Calculated properties

GGA-PBEsol gives SrPd2GeP [I4mm] a density of states within about 0.2 eV of the Fermi energy of 0.454 states/eV per atom. optPBE-vdW predicts that IrNiZn6 [Pmm2] has a density of states within about 0.2 eV of the Fermi energy of 0.356 states/eV per atom. AM05 gives NiAs-type IrSn a density of states within about 0.2 eV of the Fermi energy of 0.399 states/eV per atom and a mean magnitude of the group velocity on the Fermi surface of 7.680 10⁵ m/s. TM gives LiNbPt2 [P4/mmm] a density of states within about 0.2 eV of the Fermi energy of 0.589 states/eV per atom and a mean magnitude of the group velocity on the Fermi surface of 5.773 10⁵ m/s. mBEEF gives MoZr2TiN2 [Amm2] a density of states within about 0.2 eV of the Fermi energy of 0.514 states/eV per atom. GGA-PBEsol predicts that Hf4Nb4Mo [I4/mmm] has a density of states within about 0.2 eV of the Fermi energy of 1.452 states/eV per atom. HSE gives W2Mo [Cmcm] a density of states within about 0.2 eV of the Fermi energy of 0.369 states/eV per atom. SOGGA gives Ti3Cu4 [I4/mmm] ([001] axis strained uniaxially by -2.4%) a density of states within about 0.2 eV of the Fermi energy of 0.552 states/eV per atom, a near-E_F spin polarization of 3.94 % and a maximum atom-resolved spin moment of 0.230 μB. In the lab, unstrained Ti3Cu4 (I4/mmm) shows an ordered moment of 0.17 μB (single crystal, for Ti, 5 K, single-crystal neutron diffraction).